formula, space group, system, theory, remark, V/N [A^3/atom], measured
trigonal AlGa2N3, "P3m1, trigonal", -1.2% (10-10) biaxial strain, GGA-PBE, -, 11.2, -
ZrTi3N4, Cmmm, +0.8% biaxial strain in the (001) plane, r2SCAN meta-GGA, -, 10.3, -
monoclinic VZrC2, "C2/m, monoclinic", uniaxially strained by -0.8% along [100], PET-OMat-S (machine-learned potential), -, 11.0, -
AlSb, -, +1.5% (110) biaxial strain, PET-MAD-S 1.6 (machine-learned potential), -, 30.2, unstrained AlSb (F-43m): volume = 28.86 Å³/atom (diffraction)
orthorhombic Mo2Ti5C3N4, "Imm2, orthorhombic", +3% (100) biaxial strain, PET-OMAD-S (machine-learned potential), -, 10.0, -
SnGeSi2O8, C2, +2% biaxial strain in the (010) plane, GGA-PBE, -, 16.7, -
cubic CrLaO3, -, -, GGA-PBEsol, not the ground state, 11.4, volume = 11.86 Å³/atom (diffraction)
hexagonal K3As, "P63/mmc, hexagonal", -, GGA-PBEsol, -, 36.5, volume = 36.99 Å³/atom (diffraction)